First-principles data

LDA run on rutile HfO2 [P42/mnm], +3% biaxial strain in the (001) plane finished: V/N = 12.7 Å³/atom [observed: unstrained HfO2 (P21/c): volume 11.53 Å³/atom (diffraction)]